Calculated properties

| formula | symmetry | system | method | remark | result | experiment |
|---|---|---|---|---|---|---|
| SnSi3 | P-4m2 | - | HSE06@PBE | - | calculated energy gap 0.70 eV | - |
| TiHf₂NbO₈ | #12 | - | r²SCAN | - | net spin moment 0.08 μB/atom | - |
| HfMoS₄ | - | 2D sheet, +1.5% biaxial strain in its plane | PBEsol | - | electron work function 6.23 eV | - |
| α-nickel(II) sulfide | - | +1% uniaxial strain along [1-100] | LDA | without LO-TO splitting | maximum zone-center phonon frequency (no LO-TO splitting) 309 cm^-1 | unstrained NiS (R3m): highest zone-centre phonon 370 cm⁻¹ (Raman) |
| Nb2CrSe4 | C2/m | -1% uniaxial strain along [100] | SevenNet-0 (machine-learned potential) | - | average volume per atom 19.5 Å3/atom | unstrained Nb2CrSe4 (C2/m): volume 19.17 Å³/atom (diffraction) |
| Ag₂InVO₅ | #99 | - | CHGNet 0.3.0 (machine-learned potential) | - | frequency of the lowest Γ-point optical mode (negative values denote imaginary frequencies) -322.3 cm^-1 | - |
| iron palladium | #166 | - | LDA | - | net spin moment 1.61 μB/atom | FePd (disordered fcc, Fm-3m): saturation moment per atom 1.5 μB (298 K, atomically disordered) |
| fluorite zirconia | - | at 3 GPa | PBEsol | - | calculated minimum direct energy gap 3.806 eV | ZrO2 (monoclinic, P21/c) at ambient pressure: smallest direct gap 5.3 eV (electron energy loss spectroscopy) |
| ordered Sr₀.₅Ca₀.₅TaO₃ | #123 | - | SevenNet-0 (machine-learned potential) | without LO-TO splitting | maximum zone-center phonon frequency (no LO-TO splitting) 657 cm^-1 | - |
| zinc-blende CdTe | F-43m | +3% biaxial strain in the (111) plane, other dimensions held | r²SCAN | - | calculated minimum direct energy gap 0.887 eV | unstrained CdTe (F-43m): band gap 1.5 eV (bulk) |
| Sn₃SeTe₂ | #164 | at 4 GPa | PBE0 | doubtful: the step to a band edge, which was taken from another method's bands, may not hold here | calculated energy gap 0.39 eV | - |
| ordered LaTa₀.₅Nb₀.₅O₄ | #5 | -1.5% biaxial strain in the (100) plane | PET-OMat-S+D3(BJ) (machine-learned potential) | - | average volume per atom 13.6 Å3/atom | - |
| L12 Ni₃Mn | - | +0.5% biaxial strain in the (111) plane | MACE-MPA-0 (machine-learned potential) | - | energy difference ΔE with respect to the unstrained lattice 0.703 meV per atom; direction-averaged in-plane stress σip (positive for tension) 1.946 GPa | - |
| ZrSSe | C2/m | - | r2SCAN+D3(BJ) | - | average volume per atom 24.3 Å3/atom | - |
| PdCr₂RuP₄ | #164 | +2.4% biaxial strain in the (0001) plane, other dimensions held | MACE-MPA-0 (machine-learned potential) | - | energy difference ΔE with respect to the unstrained lattice 15.17 meV per atom; direction-averaged in-plane stress σip (positive for tension) 7.160 GPa | - |
| Ni₂PdSn | #216 | - | PBE | - | calculated energy gap 0.00 eV | - |
| Ga₂AlAs₃ | #8 | - | PBEsol | - | average volume per atom 22.8 Å3/atom | - |
| TiWO5 | Pmn21 | +1% biaxial strain in the (010) plane | PET-OMat-S (machine-learned potential) | - | energy difference ΔE with respect to the unstrained lattice 3.573 meV per atom; direction-averaged in-plane stress σip (positive for tension) 4.119 GPa | - |
| In₃SbP₂ | #119 | -1.5% biaxial strain in the (110) plane, other dimensions held | LDA+SOC | - | frequency of the lowest Γ-point optical mode (negative values denote imaginary frequencies) 36.47 cm^-1 | - |
| SbGaNP | Pm | -0.75% uniaxial strain along [001] | r2SCAN+D4 | - | N(E) within ~0.2 eV of EF 0.094 states/eV per atom | - |
| HCdOCl | #186 | +1.2% uniaxial strain along [11-20] | PBE | without LO-TO splitting | maximum zone-center phonon frequency (no LO-TO splitting) 3645 cm^-1 | - |
| Cr₄ZnSnC₂ | #187 | - | PBE | doubtful: it includes the strain energy of another functional's geometry | ΔEf 0.03 eV/atom | - |
| Sb₂SeTe₂ | #160 | +1% uniaxial strain along [1-100] | PBE+D3(BJ) | - | lattice parameter a 4.222 Å; density ρ 6.476 g/cm^3; mean NN distance 2.953 Å; shortest Te nearest-neighbour distance 2.986 Å; longest Te–neighbour distance in the first coordination sphere 3.180 Å; ⟨ε⊥⟩ -0.349 % | - |
| ordered Sn₀.₂₅Ge₀.₅₆₂₅Si₀.₁₈₇₅ | #8 | -1% biaxial strain in the (100) plane | TPSS | - | average volume per atom 25.3 Å3/atom | - |
| Sr₃CuFe₂O₆ | #123 | +0.8% biaxial strain in the (001) plane | PBEsol | - | net spin moment 0.52 μB/atom | - |
| NbVNi₆ | #12 | +1% uniaxial strain along [001] | vdW-DF-C09 | - | N(E) within ~0.2 eV of EF 0.536 states/eV per atom; energy difference ΔE with respect to the unstrained lattice 0.714 meV per atom; uniaxial tensile stress (negative in compression) 1.833 GPa | - |
| ordered In₀.₅GaAl₀.₅O₃ | #146 | -0.5% uniaxial strain along [1-100] | SCAN | - | conduction-band effective mass 0.27 m0 | - |
| SiZrO₄ | #119 | - | PBE0@PBE | - | calculated energy gap 5.96 eV | SiZrO4 (body-centred tetragonal, I41/amd): band gap 6.5 eV (approximate experimental value) |
| Zn₃Ge₂ | #127 | - | PBE | doubtful | N(E) within ~0.2 eV of EF 0.364 states/eV per atom | - |
| cobalt chloride | - | 2D sheet, +2% uniaxial strain in its plane, at right angles to a shortest lattice vector, other dimensions held | MACE-MPA-0 (machine-learned potential) | - | frequency of the lowest Γ-point optical mode (negative values denote imaginary frequencies) 138.3 cm^-1 | - |
| ScIn3B3 | R3m | - | PET-OMat-S (machine-learned potential) | without LO-TO splitting | maximum zone-center phonon frequency (no LO-TO splitting) 996 cm^-1 | - |
| TiNi₂AuZn₂ | #99 | -2.4% biaxial strain in the (100) plane | r2SCAN+SOC | - | N(E) within ~0.2 eV of EF 0.665 states/eV per atom | - |